At the r²SCAN+D4 level, a 2D slab of BiSbSe3 [R3m, no. 160] (3 layers) (remark: doubtful) shows an electron affinity of 5.09 eV. According to DFT (LDA), an In_{Si} center in 3C-SiC (1 in 16) (remark: doubtful) has a total spin moment per cell of 0.000 μ_B and a highest spin moment of any atom of 0.000 μ_B. According to DFT-PBE, HfSnO4 [P-4m2, no. 115] has a cell parameter a of 3.594 Å, a lattice constant c of 5.404 Å, a mass per unit volume of 8.591 g/cm3, a mean NN distance of 2.050 Å and an average distance d_avg from Sn to the 4 nearest atoms of 2.061 Å. At the PBE+rVV10L level, AgCoAlO3 [Imm2] (remark: not the ground state) shows a DOS near E_F (about ±0.4 eV) of 0.314 states/eV per atom, a spin polarisation in the vicinity of the Fermi level of -90.21 % and a highest spin moment of any atom of 2.504 μ_B. In experiments on the (110) surface of GaSb (F-43m), the ionisation energy is 4.91 eV ((110) face). According to DFT (LDA), a (110)-oriented zinc-blende GaSb surface [F-43m, no. 216] (8.6 Å film) has a VBM depth below vacuum of 4.70 eV. At the DFT-PBEsol level, a (110)-oriented PtCuAl4 surface [Cmme, no. 67] (6.6 Å film) shows a DOS near E_F (about ±0.2 eV) of 0.385 states/eV per atom. According to DFT-PBEsol, a (10-10)-oriented AuCuGe2 surface [P-3m1, no. 164] (13.7 Å film) has a work function of 4.63 eV. At the PBE+D3(BJ) level, a (11-20)-oriented CdSnTe3 surface [R3m, no. 160] (8.7 Å film) shows a computed minimum direct band gap of 0.919 eV.